beta-Si₃N₄ (P6₃/m, no. 176), -1% (0001) biaxial strain | DFT-PBEsol | volume per atom 10.3 Å³ per atom; vs measured: unstrained Si3N4 (P63/m): volume 10.39 Å³/atom (150 K, diffraction)
monoclinic Ca₂ZnGe₃H₂ (Pm, no. 6), +1.6% (100) biaxial strain | DFT-PBEsol | volume per atom 17.8 Å³ per atom
tetragonal KLaSn₂O₆ (P4/mmm, no. 123) | DFT (LDA) | volume per atom 13.0 Å³ per atom
tetragonal W₂CoNi (P4/mmm, no. 123) | DFT (LDA) (remark: not the ground state; doubtful) | volume per atom 12.8 Å³ per atom
trigonal Ru₂NiGe₂Si (P3m1, no. 156), pressurized to 12 GPa | DFT-PBEsol | volume per atom 12.3 Å³ per atom
CsCl-type PdZn | DFT (LDA) | volume per atom 13.3 Å³ per atom; vs measured: PdZn (P4/mmm): volume 14.06 Å³/atom (diffraction)
o-ZrRuP | DFT-PBEsol | volume per atom 15.0 Å³ per atom
tetragonal Mg₄CuSe₅ (I4/mmm, no. 139), +1.5% (001) biaxial strain | PET-OMat-S (machine-learned potential) | volume per atom 20.6 Å³ per atom
orthorhombic TiMoN₂ (Pmm2, no. 25) | PET-OMat-S (machine-learned potential) | volume per atom 9.9 Å³ per atom
cubic Bi₂TiAlO₆ (Fm3̄m, no. 225) | DFT-PBEsol | volume per atom 11.3 Å³ per atom
gamma-TiCu (P4/nmm) | DFT (LDA) | volume per atom 13.4 Å³ per atom; vs measured: volume 14.22 Å³/atom (diffraction)
TaNbAsP (Imm2) | LAK | volume per atom 17.1 Å³ per atom
rhombohedral Ge₂Bi₂Te₅ (R3m, no. 160) | rev-vdW-DF2 | volume per atom 31.8 Å³ per atom
trigonal ordered TlAlS₀.₅Se₁.₅ (P3m1, no. 156) | PET-OMat-S+D3(BJ) (machine-learned potential) | volume per atom 26.1 Å³ per atom
AuIn2 (P-3m1) | DFT-PBEsol | volume per atom 22.6 Å³ per atom; vs measured: AuIn2 (Fm-3m): volume 22.91 Å³/atom (diffraction)
orthorhombic NbMo₃S₈ (Imm2, no. 44), uniaxial [100] strain of -2.4% | r2SCAN+rVV10 | volume per atom 18.1 Å³ per atom
cubic Sc₃TiN₄ (Pm3̄m, no. 221), +0.75% (110) biaxial strain | DFT-PBE | volume per atom 11.1 Å³ per atom
cubic CdNi₂O₄ (Fd3̄m, no. 227) | DFT-PBEsol | volume per atom 10.8 Å³ per atom
BaSrTi2O6 (P4/mmm), +3% biaxial strain in the (001) plane | DFT-PBE | volume per atom 13.2 Å³ per atom
trigonal ScBN₂ (P3m1, no. 156) | DFT-PBE | volume per atom 10.3 Å³ per atom
PtCoNi2Si4 (Pm), +1.6% uniaxial strain along [010] | GFN1-xTB (tight binding) (remark: doubtful: it relaxed to a cell whose proportions differ from the given one's by over 8%) | volume per atom 14.0 Å³ per atom
ZrTiGe2 (R-3m), -1.6% uniaxial strain along [0001] | rev-vdW-DF2 | volume per atom 19.0 Å³ per atom
trigonal ZnS (P3m1, no. 156), uniaxial [0001] strain of -3.6% | DFT-PBEsol | volume per atom 18.9 Å³ per atom; vs measured: unstrained ZnS (4-layer polytype, P63mc): volume 19.81 Å³/atom (diffraction)
orthorhombic NiGe, pressurized to 9 GPa | DFT-PBE | volume per atom 13.0 Å³ per atom; vs measured: NiGe (Pnma) at ambient pressure: volume 13.40 Å³/atom (diffraction)